MACE-MPA-0 (machine-learned potential) gives NaCl-type tin monophosphide (remark: without LO-TO splitting) a top optical phonon of 118 cm-1.
DFT (r2SCAN) gives Eu$_2$HgIn intermetallic (Fm$\bar{3}$m) a volume of 29.6 Å³/atom.
PBE+D3(BJ) predicts that AuBiAsF (P3m1) (in the unit cell of AuBiPF) (remark: doubtful: a control may not isolate what it is meant to, or may not be quite as described) has a mean distance to the nearest neighbour of 2.547 Å and a mean distance from the As site to its 4 nearest neighbours of 2.613 Å.
DFT (PBEsol) gives Ba2NbSnO6 (P4/mmm) (-2.25% biaxial strain in the (001) plane) a density of states within about 0.2 eV of the Fermi level of 0.304 states/eV per atom, an energy relative to the unstrained cell of 11.22 meV/atom and a mean in-plane stress, positive in tension of -5.511 GPa.
PBE+U gives Ti2N2O (I4/mmm) (remark: doubtful) a mean electron mass of 0.34 m_e.
DFT (PBEsol) predicts that trinickel aluminide (Fm$\bar{3}$m) (at 12 gigapascals) (remark: without LO-TO splitting) has a top optical phonon of 367 cm-1.
DFT (PBE) gives fct PtFe a density of states within about 0.4 eV of the Fermi level of 1.068 states/eV per atom and a largest spin moment on one atom of 2.999 μB. As measured, it has an ordered moment of 2.8 μB (for Fe, by neutron diffraction, on a bulk sample).
GFN1-xTB (tight binding) gives HfZrTi2S8 (Cmm2) (+1% biaxial strain in the (001) plane) (remark: doubtful: the gap is so narrow that the bands may be inverted) a hole mass (harmonic mean over directions) of 0.305 m_e.
SCAN gives In$_2$Ga$_2$P$_3$As (Pmm2) (remark: doubtful: it includes the strain energy of another functional's geometry) an energy of formation of -0.35 eV/atom.
PET-OMat-S+D3(BJ) (machine-learned potential) gives Lu$_2$CdS$_4$ (lutetium cadmium sulfide) (Fd$\bar{3}$m) a shear modulus (Hill average) of 23.86 GPa, a Young's modulus (Hill average) of 64.47 GPa, an elastic constant C11 of 90.59 GPa, an elastic constant C12 of 63.02 GPa, an elastic constant C44 of 34.44 GPa and a Poisson's ratio (Hill average) of 0.351.
DFT (PBE) predicts that TaZr$_3$C$_2$Ge$_2$ (Cmm2) has a volume of 20.4 Å³/atom.
PET-OMat-S (machine-learned potential) predicts that Ca$_3$AsSb (Pm$\bar{3}$m) (uniaxial [110] strain of +1.2%) (remark: without LO-TO splitting) has a top optical phonon of 303 cm-1.
DFT (LDA) gives InGaSe2 (R3m) (at 2 GPa) a volume of 24.4 Å³/atom.
DFT (PBEsol) gives Mg$_3$PdCu$_8$ intermetallic (P$\bar{4}$m2) (shear strain of +4.5% between the [100] and [001] directions) a mean distance to the nearest neighbour of 2.518 Å, a shortest distance from Cu to its first shell of neighbours of 2.390 Å and a longest distance from Cu to its first shell of neighbours of 2.936 Å.
vdW-DF-cx gives cubic Y2O3 (Ia-3) a volume of 14.9 Å³/atom. When Y2O3 (Ia-3) is measured, the volume is 14.90 Å³/atom (295 K, diffraction).
DFT (r2SCAN) predicts that K$_3$DyV$_2$O$_8$ (potassium dysprosium vanadium oxide) (P$\bar{3}$m1) (remark: 4f levels left out) has a computed gap between filled and empty bands at the mesh's k-points, which can be wider than the band gap (0 if under 0.1 eV) of 3.52 eV.